DFT results

We ran r2SCAN+rVV10 on Zr2VWCo2Si4 [C222, orthorhombic] and found that its D(E) averaged from about 0.4 eV below to about 0.4 eV above E_F is 0.607 states/eV per atom, its spin polarization near the Fermi level is 4.42 %, its maximum site-projected spin moment is 1.410 Bohr magnetons and its mixing energy relative to ZrWCoSi2 and ZrVCoSi2 in the I-4m2 structure is 5.047 meV/atom.
We ran PBEsol on Zr2TiHfN4 [I4/mmm] and found that its ρ is 8.639 g/cc, its average distance from each atom to its closest neighbor is 2.229 Å, its cell length a is 4.474 Å, its lattice constant c is 8.929 Å and its avg. NN distance at the Hf site (6 neighbors) is 2.239 Å.
We ran HSE06 on Mg2CuAlSe4 [I-42m, tetragonal] (remark: without LO-TO splitting) and found that its highest-frequency Γ mode without LO–TO splitting is 352 cm⁻¹.
When ZrVC [Cmmm, orthorhombic] (at the lattice parameters of TiVC) is calculated with r2SCAN-L, the D(E) averaged from about 0.2 eV below to about 0.2 eV above E_F is 0.520 states/eV per atom.
When Zr4AgCu [Cmmm, orthorhombic] is calculated with MACE-MPA-0 (machine-learned potential), the formation energy is -0.10 eV atom⁻¹.
When anatase (TiO2) is calculated with HSE06, the calculated lowest direct band-gap energy E_dir is 3.965 eV. As measured, TiO2 (I41/amd) has a smallest direct gap of 3.5 eV (anatase).
We ran HSE06 on ordered Mg0.25Cd0.75O [P-43m, cubic] (+1.5% [110] uniaxial strain, lateral dimensions fixed) and found that its calculated lowest direct band-gap energy E_dir is 1.793 eV, its energy relative to the unstrained structure is 1.670 meV/atom and its uniaxial stress σ (positive in tension) is 2.358 GPa.
When rock-salt CaO [Fm-3m, cubic] (+3.6% shear, axes [110] and [001]) is calculated with HSE06, the calculated bandgap is 5.24 eV. When unstrained CaO (NaCl type, Fm-3m) is measured, the band gap is 7.0 eV (approximate value).
We ran HSE06 on ordered AlAs0.6Sb0.4 [Imm2, orthorhombic] ((001) biaxial strain, ε = +3%) and found that its calculated lowest direct band-gap energy E_dir is 1.462 eV.
We ran r2SCAN on CuPtF6 [R-3, rhombohedral] (uniaxial strain ∥ [0001]: +2%) and found that its total magnetic moment per atom is 0.12 μB/atom.
We ran HISS on LaTa2Ir2 [Fmmm, orthorhombic] and found that its D(E) averaged from about 0.4 eV below to about 0.4 eV above E_F is 0.504 states/eV per atom.
When D019 Ti3Ga [P63/mmc] is calculated with HSE06, the atomic volume is 16.1 Å^3/atom. In experiments on it, the volume is 16.54 Å³/atom (diffraction).
When BaPdInAl2 [I4mm, tetragonal] is calculated with SG4, the calculated bandgap is 0.00 eV.
We ran WC on Sc4InAl3N8 [R3m] and found that its calculated bandgap is 0.33 eV.
We ran r2SCAN on Lu2PdAg [P4/mmm, tetragonal] (remark: doubtful) and found that its D(E) averaged from about 0.2 eV below to about 0.2 eV above E_F is 0.536 states/eV per atom and its average electron speed at the Fermi level is 7.026 10⁵ m/s.
We ran PET-OMAD-S (machine-learned potential) on Sr3Ag2Mg2P4 [P-3m1, trigonal] and found that its atomic volume is 22.7 Å^3/atom.